{"formula": "CaAl₂Se₄", "case": "thin (100)-oriented layer, film thickness ~7 Å, plane indexed on the ordered lattice, Te replacing the outermost Se atoms", "xc": "HISS", "calculated band gap [eV]": 3.66}
{"formula": "MgCuSb", "sg": "No. 186", "xc": "PET-OMat-S (machine-learned potential)", "cell volume per atom [Å³ per atom]": 20.0, "measured": "MgCuSb (F-43m): volume = 19.55 Å³/atom (diffraction)"}
{"formula": "Mn", "sg": "Fm-3m", "case": "Cr substituting for Mn, 1 in 27", "xc": "SOGGA", "remark": "doubtful: it includes the strain energy of another functional's geometry", "substitutional energy [eV]": 0.28}
{"formula": "CrIr₂", "sg": "No. 63", "xc": "r2SCAN meta-GGA", "DOS within ~0.2 eV of EF [states/eV per atom]": 0.687}
{"formula": "Ag2CdGeSeTe3", "sg": "Cm", "case": "(010) surface, 13.3 Å film", "xc": "HSE06 hybrid DFT", "average distance from each atom to its closest neighbor [angstrom]": 2.582, "separation of the film's two opposite outermost atomic planes [angstrom]": 13.32, "shortest interatomic distance d_min [angstrom]": 2.413}
{"formula": "RuO₂ (ruthenium oxide)", "sg": "No. 205", "case": "ruthenium-site iridium (Ir_Ru), 1 of 8 replaced", "xc": "r2SCAN+SOC", "DOS within ~0.4 eV of EF [states/eV per atom]": 0.460}
{"formula": "SrAuZn₂Sn", "sg": "No. 107", "xc": "r2SCAN meta-GGA", "length of lattice vector a [angstrom]": 4.482, "unit-cell parameter c [angstrom]": 11.28}
{"formula": "LaMo₁₁Ir₄", "sg": "No. 1", "case": "pair in the far arrangement", "xc": "MS1", "remark": "doubtful: it includes the strain energy of another functional's geometry", "binding energy Eb of the defect pair (negative for attraction) [eV]": -0.633}
{"formula": "PtPb₃Bi", "sg": "No. 136", "case": "bismuth-site indium (In_Bi), 1 of 8 replaced", "xc": "revTPSS", "DOS within ~0.4 eV of EF [states/eV per atom]": 0.425}
{"formula": "AlInB₈P₆Sb₄", "sg": "No. 6", "xc": "HSE06 hybrid DFT", "median of the optical transition energies [eV]": 5.556}
{"formula": "Cu3Au-type MnNi₃", "xc": "GGA-PBEsol", "DOS within ~0.2 eV of EF [states/eV per atom]": 1.125, "average band velocity magnitude at EF [10⁵ m/s]": 2.224, "spin polarization ratio near the Fermi energy [%]": 13.79, "max. atomic spin moment ms [μ_B]": 3.049, "measured": "ordered moment = 3.18 μB (for Mn, ordered alloy, average Mn moment)"}
{"formula": "ordered GaP₀.₁₂₅As₀.₈₇₅", "sg": "No. 35", "case": "neutral arsenic on the gallium site (As_Ga) (site 4 of 4), periodic cell with 32 atoms", "xc": "MS1", "remark": "doubtful", "calculated maximum bandgap in the neighbourhood of the Fermi energy [eV]": 0.410}
{"formula": "CoAl₅", "sg": "No. 140", "case": "neutral cobalt monovacancy (V_Co), Al-rich environment, 24 atoms per supercell", "xc": "r2SCAN+rVV10", "E_form [eV]": 1.42}
{"formula": "FePt₄Ni₃", "sg": "No. 139", "case": "(1 0 0) surface, 9.5 Å thick film", "xc": "r2SCAN meta-GGA", "surface energy σ [J m⁻²]": 2.30}
{"formula": "HfW₂RuO₈", "sg": "No. 35", "case": "(0 1 0) surface, 10.3 Å thick film", "xc": "HSE06 hybrid DFT", "remark": "doubtful: it includes the strain energy of another functional's geometry", "surface energy σ [J m⁻²]": 1.01}
{"formula": "Mg₃ZrIr₄", "sg": "No. 123", "xc": "GGA-PBEsol", "DOS within ~0.4 eV of EF [states/eV per atom]": 0.416}